Computed values

Task: estimate the HSE result for trigonal HgCdS$_{2}$ (No. 156) (on the lattice of HgZnS2).
Answer: calculated bandgap 1.46 eV

Task: estimate the HSE12s result for RhPdO$_{2}$ delafossite.
Answer: calculated bandgap 0.00 eV
As measured, it has a band gap of 0 eV (metallic, no gap).

Task: estimate the HSE result for tetragonal CoPt$_{8}$ (No. 139) (+1.5% biaxial strain in the (001) plane, other dimensions held).
Answer: calculated bandgap 0.00 eV

Task: estimate the HSE result for Al3P2Bi (P-4m2) (on the lattice of Al3P2Sb).
Answer: calculated bandgap 0.64 eV

Task: estimate the mBJ result for Sr2PbO4 (Pbam).
Answer: calculated bandgap 2.64 eV
Experimentally, it has an optical gap of 1.75 eV (roughly, at room temperature, by diffuse reflectance, on a powder).

Q: What does HSE give for monoclinic Sc$_{4}$SnO$_{8}$ (No. 12)?
A: The calculated bandgap is 5.50 eV.

Q: What does r2SCAN+SOC give for orthorhombic Pt$_{2}$CuLi (No. 47) (on the lattice of Pt2CuZn)?
A: The calculated bandgap is 0.00 eV.

Q: What does rSCAN give for Cs3TeH (Pm-3m)?
A: The calculated bandgap is 2.76 eV.

Q: What does PBEsol+DMFT give for orthorhombic Nb$_{3}$CON (No. 44)?
A: The calculated bandgap is 0.00 eV.

Task: estimate the HSE06+D3(BJ) result for monoclinic ZrSe$_{2}$I$_{2}$ (No. 12) (+2% biaxial strain in the (001) plane).
Answer: calculated bandgap 1.76 eV

Q: What does CAM-B3LYP give for tetragonal NaBaSF (No. 129)?
A: The calculated bandgap is 7.31 eV.

Task: estimate the r2SCAN0 result for monoclinic Ba$_{2}$YAg$_{5}$S$_{6}$ (No. 12) (+1% biaxial strain in the (010) plane).
Answer: calculated bandgap 2.98 eV

Q: What does HSE06+D3(BJ) give for hexagonal magnesium bromide (No. 186)?
A: The calculated bandgap is 5.69 eV.
In the lab, MgBr2 (P-3m1) shows a band gap of 8.2 eV.

Task: estimate the HSE result for tetragonal Zr$_{4}$Zn$_{3}$In (No. 123) (on the lattice of Zr4Au3In).
Answer: calculated bandgap 0.00 eV

Q: What does revM06 give for AgHg2GaTe4 (I-42m)?
A: The calculated bandgap is 1.93 eV.

Task: estimate the HSE result for orthorhombic GeSi$_{3}$O$_{8}$ (No. 65).
Answer: calculated bandgap 6.13 eV